Calculated properties

At the r2SCAN+rVV10 level, copper zinc silicon sulfide in Pnma, no. 62 shows a formation energy of -0.65 eV per atom.
According to DD-r2SCANH with spin-orbit coupling, monoclinic lanthanum niobate has an excess of the least direct gap over the band gap by DD-r2SCANH of 0.08 eV.
According to r2SCAN+rVV10, Ag4 Ba1 S3 in Cmcm, no. 63 has a magnetic moment of 0.00 μB per atom.
At the r2SCAN level, Sc4Pd3 in I4/mmm shows a volume of 18.9 Å³ per atom.
At the PBE level, thallium monotelluride in Fm-3m, no. 225 shows a volume of 33.5 Å³ per atom. Experiment gives TlTe (I4/mcm) a volume of 32.37 Å³/atom (diffraction).
According to r2SCAN, B4 Ir1 Sc1 in P-6m2, no. 187 has a density of 7.86 g/cm³, an energy above competing phases of 482 meV/atom, a cohesive energy of 6.15 eV/atom and a states at Fermi level of 0.44 per eV per atom.
According to HSE06, Li2Er8H8S9 in P63/mmc (remark: 4f levels left out) has a computed least direct gap of 2.42 eV.
According to r2SCAN, the (131) surface of Pd4P in Cmmm has a surface energy of 1.34 J/m².
At the r2SCAN level, the CsCl-type LuIr(111) surface shows a work function of 3.70 eV.
According to r2SCAN, TlZn25PS25 in R3 has a density of 4.29 g/cm³, an energy above competing phases of 25 meV/atom and a cohesive energy of 3.16 eV/atom.
According to HSE06, gallium(III) sulfide in Cmc2₁, no. 36 has a computed band gap of 2.66 eV. In experiments on Ga2S3 (monoclinic, Cc), the band gap is 3.05 eV (single crystal, 300 K, thermoreflectance).
At the Band-to-band tunnelling model with HSE06 gap and PBE momentum matrix elements level, GaN (2H polytype, 12 µm layer, dopant conc. 5E+15 cm⁻³) shows a log10 of the tunnelling current at breakdown of -19.9 A/cm².
At the HSE06 level, Tl2Sb4O9 in P3 shows a computed band gap of 3.28 eV.
According to PBE, the Al9 Sr5(0001) surface in R-3m, no. 166 has a surface energy of 0.57 J/m².
At the PBE level, the La2 N3 Th1(01-12) surface in P-3m1, no. 164 shows a surface energy of 0.73 J/m².
At the DFT code (PBE) level, the Σ5(210) grain boundary in aluminum with co-segregated copper and nickel shows a boundary energy of -0.112 J/m², a work of separation of 2.04 J/m² and a boundary expansion of 0.668 Å.
At the DD-r2SCANH with spin-orbit coupling level, zirconium pyroarsenate in P2₁, no. 4 shows a computed band gap of 8.23 eV.
At the PBE level, Re2 Y1 in Fd-3m, no. 227 shows a formation energy of -0.18 eV per atom. Experiment gives Re2 Y1 (P63/mmc) a formation enthalpy of -32.45 kcal/mol (298 K).
At the VASP (PBE) level, Cu grown on Pd(100) at 285 K with a deposition rate of 0.05 ML/s shows a descent barrier of 0.515 eV, a log10 of the islands per cm² of 13.44, a seed left bare at 1 ML of 11.2 % and an atoms swapped into the seed of 0.0 %.
According to r2SCAN, F7 Sc1 Zr1 in Cmmm, no. 65 has a computed band gap of 5.64 eV.
According to r2SCAN, Be1 Rh2 Si1 in P4/mmm, no. 123 has a magnetic moment of 0.00 μB per atom.
According to r2SCAN, Cu2ZrGeS4 in C2/m has a magnetic moment of 0.00 μB per atom.
According to r2SCAN+rVV10, the Cd1 O3 Pb2(0001) surface in P-3, no. 147 has a surface energy of 0.14 J/m².
According to r2SCAN, the Pd1 Y1(111) surface in Cmcm, no. 63 has a surface energy of 1.12 J/m².